r2SCAN meta-GGA run on AlB2-type magnesium diboride finished: formation energy from the elements = -0.18 eV/atom [experiment: formation enthalpy = -51.5 kJ/mol (calorimetry)]
r2SCAN meta-GGA run on Hf7TiSn8O32 in Fmmm, (010) surface finished: surface energy per unit area = 1.22 J m-2
r²SCAN+U+rVV10 run on monoclinic vanadium sesquioxide finished: formation energy from the elements = -2.53 eV/atom [experiment: V2O3 (hexagonal, R-3c): formation enthalpy = -1218.8 kJ/mol, or -2.5264 eV/atom (298 K)]
r2SCAN meta-GGA run on dithallium tritelluride in C2/c, (11-1) surface finished: surface energy per unit area = 0.17 J m-2
r²SCAN+rVV10 run on La5Sn2Ge in Pbam, (100) surface finished: surface energy per unit area = 0.94 J m-2
r2SCAN meta-GGA run on TcBe3 in P4/mmm finished: formation energy from the elements = -0.28 eV/atom
r2SCAN meta-GGA run on ZrSn4O10 in P-1 finished: formation energy from the elements = -2.22 eV/atom
r²SCAN+rVV10 run on YZr4N6 in C2/m finished: atomic volume = 13.3 A^3/atom
r2SCAN meta-GGA run on Ga2Hf5N3 in R-3m, (01-12) surface finished: ΔE_H* (r2SCAN) = -0.79 eV, ΔE_N* (r2SCAN) = -2.00 eV, E_ads(H) − E_ads(N) (r2SCAN) = 1.21 eV
r2SCAN meta-GGA run on NaNi3O5 in Pnma finished: formation energy from the elements = -1.21 eV/atom
RPA, on RPBE's structures run on TaNb2C2 in R-3m, (0001) surface, sites: 2 finished: RPA adsorption energy of CO = -2.28 eV
r2SCAN meta-GGA run on L12 Pt3Ge in Pm-3m finished: bulk modulus B = 229 GPa
r²SCAN+rVV10 run on Na2Y(CO3)F3 in Pbca finished: rigidity modulus = 31 GPa, elastic modulus = 82 GPa
HSE06 hybrid DFT run on Ni16Ti7RuO32 in P-43m finished: density ρ = 5.41 g cm⁻³, energy above the convex hull of competing phases = 28 meV per atom
SCAN run on ordered Mg0.25Hg0.75Te in P-43m finished: magnetic moment per atom = 0.00 μB per atom
r²SCAN+rVV10 run on C6O3N6 in P6_3/m finished: magnetic moment per atom = 0.00 μB per atom
r2SCAN meta-GGA run on Pd12PtCu6 in R-3, (0001) surface finished: WF = 5.14 eV
r2SCAN meta-GGA run on MnPd5 in P-62m, (0001) surface finished: surface energy per unit area = 1.48 J m-2
r2SCAN meta-GGA run on Ca6ZrS8 in Fm-3m finished: density ρ = 2.71 g cm⁻³, energy above the convex hull of competing phases = -6 meV per atom, atomisation energy per atom = 5.12 eV/atom
r²SCAN+U with 0 eV on Ni run on La2ZnNiO6 in R-3, (10-14) surface, on: anion, u: Ni 0 finished: H adsorption energy at an anion site = -2.18 eV
r²SCAN+rVV10 run on Y2Ag2Zn in Immm finished: formation energy from the elements = -0.27 eV/atom
r2SCAN meta-GGA run on ScTi4N6 in C2/m finished: formation energy from the elements = -1.78 eV/atom
r2SCAN meta-GGA run on Ba24Pt3ZrTi20O72 in P3m1 finished: formation energy from the elements = -3.21 eV/atom
r2SCAN meta-GGA run on Sc2Mg2Cu in I4/mmm finished: atomic volume = 20.7 A^3/atom